Crystal & Symmetry & System & Theory & Remark & Result & experiment \\
\hline
NiY$_{5}$Se$_{4}$ & I4/m, tetragonal & - & SOGGA & - & density of states within about 0.2 eV of the Fermi level 0.687 states/eV per atom & - \\
WNb$_{2}$TaC$_{4}$ & R-3m, rhombohedral & ordered, space group R-3m, 20% unlike pairs & GGA-PBEsol & - & volume 10.8 Å³ per atom & - \\
CoAlF6 & R-3 & - & GGA-PBEsol & - & volume 11.6 Å³ per atom & - \\
TaO$_{2}$ & I4$_{1}$/a, tetragonal & - & DFT-LDA & - & calculated band gap 0.27 eV & TaO2 (P42/mnm): band gap = 0.3 eV (film, spectroscopic ellipsometry) \\
Ga$_{3}$Mn$_{2}$ & P4/m, tetragonal & FM & r²SCAN & - & density of states within about 0.4 eV of the Fermi level 0.446 states/eV per atom; spin polarisation near the Fermi level -15.63 %; largest spin moment on one atom 3.312 μB & - \\
ZnHfO3 & R-3 & on the lattice of ZnTiO3 & r2SCANh & - & calculated band gap 5.86 eV & - \\
Co$_{2}$IrW$_{2}$Si$_{4}$ & P3m1, trigonal & - & PET-OMat-S (machine-learned potential) & - & volume 14.9 Å³ per atom & - \\
AlB2-type WB$_{2}$ & P6/mmm, hexagonal & - & r2SCAN+SOC & - & density of states within about 0.2 eV of the Fermi level 0.441 states/eV per atom & - \\
WAlN$_{3}$ & Pmc2$_{1}$, orthorhombic & - & GGA-PBEsol & without LO-TO splitting & top optical phonon 890 cm⁻¹ & - \\
TiScNO$_{2}$ & Imma, orthorhombic & - & MACE-MPA-0 (machine-learned potential) & without LO-TO splitting & top optical phonon 724 cm⁻¹ & - \\
InFeY & C2/m, monoclinic & under an applied pressure of 4 GPa & GGA-PBEsol & - & density of states within about 0.2 eV of the Fermi level 0.734 states/eV per atom; spin polarisation near the Fermi level 22.67 %; largest spin moment on one atom 0.551 μB & - \\
C$_{4}$H$_{8}$N$_{10}$O$_{8}$ & P-1, triclinic & biaxial ε$_{∥}$ = +3%, (001) plane & HSE06+D3(BJ) & doubtful & mean electron mass 5.76 electron masses & - \\
C$_{17}$H$_{15}$NS$_{4}$ & P1, triclinic & - & r2SCAN+D3(BJ) & - & energy of formation 0.05 eV per atom & - \\
W5Mo4 & I4/mmm & +4.5% uniaxial strain along [110], other dimensions held & PET-OMAD-S (machine-learned potential) & - & energy relative to the unstrained cell 37.88 meV/atom; uniaxial stress, positive in tension 16.66 GPa & - \\
Ni2CoAl4 & P4/mmm & - & r²SCAN & - & density of states within about 0.2 eV of the Fermi level 0.307 states/eV per atom; spin polarisation near the Fermi level 6.88 %; shear modulus (Hill average) 90.10 GPa; Young's modulus (Hill average) 224.3 GPa; elastic constant C11 290.1 GPa; elastic constant C12 44.73 GPa & - \\
C8H6N2O2S4 & P-1 & at 1.5 GPa & HISS & - & mean electron mass 0.88 electron masses & - \\
Al$_{5}$Cu$_{3}$NiCo & Cm, monoclinic & - & MS-PBEl & - & density of states within about 0.2 eV of the Fermi level 0.352 states/eV per atom & - \\
Y6NbO12 & R-3 & - & GGA-PBEsol & - & density of states within about 0.4 eV of the Fermi level 0.551 states/eV per atom & - \\
CoHgS$_{2}$ & P6$_{3}$/mmc, hexagonal & at the lattice parameters of AuCoS$_{2}$ & MS2 & - & calculated band gap 0.00 eV & - \\
BiAgCs$_{2}$Br$_{6}$ double perovskite & - & under an applied pressure of 4.5 GPa & PET-MAD-S 1.6 (machine-learned potential) & - & volume 31.9 Å³ per atom & - \\
ordered Hf$_{0.8}$Zr$_{0.2}$S$_{1.8}$Se$_{0.2}$ & P3m1, trigonal & - & TASK & - & calculated smallest direct gap 1.682 eV & - \\
In$_{4}$AuPd$_{7}$ & P-6m2, hexagonal & - & r²SCAN & - & volume 17.0 Å³ per atom & - \\
Cu$_{5}$Mo & P-62m, hexagonal & - & MACE-MPA-0 (machine-learned potential) & - & volume 12.7 Å³ per atom & - \\
AlZnCu$_{4}$ & C2/m, monoclinic & - & PET-OMAD-S (machine-learned potential) & - & volume 12.1 Å³ per atom & - \\
PbNi$_{3}$ & Pm-3m, cubic & - & mBEEF & doubtful: it includes the strain energy of another functional's geometry & energy of formation 0.13 eV per atom & - \\
ordered Hf$_{0.5}$Zr$_{0.5}$WSi & Amm2, orthorhombic & - & HSE & - & calculated band gap 0.00 eV & - \\
IrPdCoFe$_{3}$ & P3m1, trigonal & - & GGA-PBEsol & - & density of states within about 0.2 eV of the Fermi level 1.113 states/eV per atom; spin polarisation near the Fermi level -0.56 %; largest spin moment on one atom 2.669 μB; orbital moment of the most magnetic element 0.099 μB; shear modulus (Hill average) 33.99 GPa; Young's modulus (Hill average) 96.46 GPa & - \\
half-Heusler PdErSb & - & - & PBEsol+SOC & - & density of states within about 0.2 eV of the Fermi level 2.495 states/eV per atom; largest spin moment on one atom 2.458 μB; largest orbital moment on one atom, in size 3.350 μB & - \\
SnPt2S4Se2 & P3m1 & - & rev-vdW-DF2 & - & energy of formation -0.42 eV per atom & - \\
UMo6S8 & R-3 & - & PBEsol+D3(BJ)-ATM & - & density of states within about 0.4 eV of the Fermi level 0.521 states/eV per atom; spin polarisation near the Fermi level 76.96 %; largest spin moment on one atom 1.950 μB & - \\
PdSrAs & P-6m2, hexagonal & - & DFT-LDA & - & energy of formation -0.99 eV per atom & - \\
TaN & P-62m, hexagonal & +1.2% [1-100]/[11-20] shear strain & HSE & - & density of states within about 0.2 eV of the Fermi level 0.065 states/eV per atom & - \\